When Pd3V4 in P6/mmm is calculated with HSE06, the volume per atom is 14 Å³ per atom.
When LaCoPbGeSi in Imm2 is calculated with mBEEF, the volume per atom is 20 Å³ per atom.
When Si4C3Sn in Cm is calculated with GFN1-xTB (tight binding), the volume per atom is 14 Å³ per atom.
We ran r²SCAN+D3(BJ) on Nb3VO10 in Pm and found that its volume per atom is 12 Å³ per atom.
Experimentally, UNI (P4/nmm) has a volume of 24.43 Å³/atom (diffraction). We ran SevenNet-l3i5 (machine-learned potential) on UNI in P4/nmm and found that its volume per atom is 26 Å³ per atom.
We ran rev-vdW-DF2 on AlIn4GaSe6 in Cm and found that its volume per atom is 28 Å³ per atom.
We ran r²SCAN on Sc3Rh2Cu in P2/m and found that its volume per atom is 17 Å³ per atom.
When GaIn2Al2Pt in P-4m2 is calculated with r²SCAN, the volume per atom is 20 Å³ per atom.
We ran r²SCAN on NiHfGe2 in P4/nmm and found that its volume per atom is 16 Å³ per atom.
We ran PBEsol on PtNi3Co2Cr2 in Fmmm (remark: doubtful) and found that its volume per atom is 11 Å³ per atom.
We ran r²SCAN+D3(BJ) on rhenium ditelluride in P-1 and found that its volume per atom is 26 Å³ per atom.
We ran PBEsol on rock-salt calcium monoselenide in Fm-3m and found that its volume per atom is 25 Å³ per atom.